Calculated properties

With r²SCAN, we obtain for BaRu₂SiP [#107] a theoretical energy band gap of 0.00 eV.

Calculations on AgAsF₄ [#31] (on the lattice of AgSbF4) with HSE06@PBE yield a theoretical energy band gap of 3.89 eV.

Calculations on the cobalt chloride CoCl₂ [#164] with HSE yield a theoretical energy band gap of 4.08 eV. In experiments on CoCl2 (R-3m), the optical gap is 3.35 eV (single crystal, charge-transfer absorption edge).

With HSE, we obtain for Cd2SnSiAs4 [C2] a theoretical energy band gap of 0.88 eV.

Calculations on Ag₃Pd₃Sn₂ intermetallic [#160] (+4.5% shear strain between [0001] and [1-100]) with GGA-PBEsol yield a theoretical energy band gap of 0.00 eV.

With HISS, we obtain for the platinum palladium silicide Pt₂Pd₃Si₄ [#156] (at 2.5 GPa) a theoretical energy band gap of 0.00 eV.

Calculations on CrNi₂Rh intermetallic [#123] with PBEsol+SOC yield a theoretical energy band gap of 0.00 eV.

With HSE, we obtain for InGaBi2 [Pmm2] (on the lattice of InGaSb2) a theoretical energy band gap of 0.00 eV.

With PBEsol0, we obtain for Ba₃SiN₃ [#148] a theoretical energy band gap of 1.04 eV.

Calculations on an atomically thin sheet of tungsten molybdenum sulfide WMo₂S₆ (+1.5% biaxial strain in its plane) with HISS yield a theoretical energy band gap of 1.86 eV.

With HSE, we obtain for NiN₄H₆O₄ [#12] (at 6 GPa) a theoretical energy band gap of 2.88 eV.

With r²SCAN, we obtain for MgCd₄S₄Te [#160] (+2.4% uniaxial strain along [0001], other dimensions held) a theoretical energy band gap of 0.30 eV.

Calculations on SrPbHf2O6 [Imm2] (-1.5% biaxial strain in the (100) plane) with r²SCAN yield a theoretical energy band gap of 4.01 eV.

With HSE12, we obtain for La2NiSb [Pnma] a theoretical energy band gap of 0.00 eV.

With rVV10, we obtain for CH3F [P21/c] (at 4 GPa) (remark: doubtful: the cells may differ in a second way, such as a distortion that only some of them made, so their differences needn't come from the stated change) a theoretical energy band gap of 6.66 eV.

With GGA-PBEsol, we obtain for Pb7S2Se2Te3 [R-3m] a theoretical energy band gap of 0.35 eV.